{"formula": "TiMnIr2", "sg": "#225", "case": "193Ir Mössbauer spectrum", "xc": "DFT (r2SCAN)", "iridium isomer shift referenced to metallic iridium [mm/s]": 0.53, "Mössbauer quadrupole splitting of iridium [mm/s]": 0.00}
{"formula": "La2NiPd4Ga3", "sg": "P-4m2", "xc": "DFT (r2SCAN)", "intraband plasma frequency [eV]": 4.14, "RMS Fermi velocity [×10⁵ m/s]": 4.27, "ρλ [×10⁻¹⁶ Ω m²]": 12.7, "plasma frequency along the direction where it is lowest [eV]": 2.87, "ħω_p (max) [eV]": 4.65, "best-axis ρλ [×10⁻¹⁶ Ω m²]": 10.1}
{"formula": "Bi2FeSnO6", "sg": "P21/c", "xc": "r²SCAN+U", "C46 [GPa]": 4.5}
{"formula": "Sr2MnGaO5", "sg": "Ima2", "xc": "DFT (r2SCAN)", "magnon velocity (minimum) [km/s]": 9.7}
{"formula": "SrLaFeRuO6", "sg": "Pc", "xc": "r²SCAN+U", "C46 [GPa]": -1.5}
{"formula": "Pd2ZnIn4", "sg": "#166", "xc": "DFT (r2SCAN)", "N(E_F) [per eV per atom]": 0.39}
{"formula": "Sc6Pt5", "sg": "#71", "xc": "DFT (r2SCAN)", "spectral reflectance R(λ) at 450 nm [%]": 30, "spectral reflectance R(λ) at 550 nm [%]": 44, "spectral reflectance R(λ) at 633 nm [%]": 59, "spectral reflectance R(λ) at 650 nm [%]": 61}
{"formula": "BaSrNbWO6", "sg": "#216", "xc": "r²SCAN+U", "magnitude of the spin contribution to the tungsten magnetic moment in the presence of SOC [μ_B]": 1.27}
{"formula": "LaZn", "sg": "#62", "xc": "DFT (r2SCAN)", "average volume per atom [Å³ per atom]": 27.1, "measured": "LaZn (Pm-3m): volume = 26.37 Å³/atom (diffraction)"}
{"formula": "Rb2Co2PtS4", "sg": "#69", "xc": "r²SCAN shifted to the HSE06 gap", "refractive index n_a at 589 nm": 2.79, "refractive index along the b axis at 589 nm": 2.86, "refractive index at 589 nm for light polarized along c": 2.53}
{"formula": "In2UMoO8", "sg": "#65", "xc": "r²SCAN+U", "hole eff. mass (a direction) [m0]": 4.1, "b-axis hole mass m_h,b [m0]": 6.3, "hole effective mass along c [m0]": 8.1}
{"formula": "ZrNi4Zn", "sg": "#216", "xc": "DFT (r2SCAN)", "Zr 4d orbital occupancy per atom": 3.4, "normalized first moment of the occupied Zr 4d projected density of states about E_F [eV]": -2.99, "Ni 3d orbital occupancy per atom": 8.9, "normalized first moment of the occupied Ni 3d projected density of states about E_F [eV]": -2.18, "Zn 3d orbital occupancy per atom": 9.9, "normalized first moment of the occupied Zn 3d projected density of states about E_F [eV]": -7.57}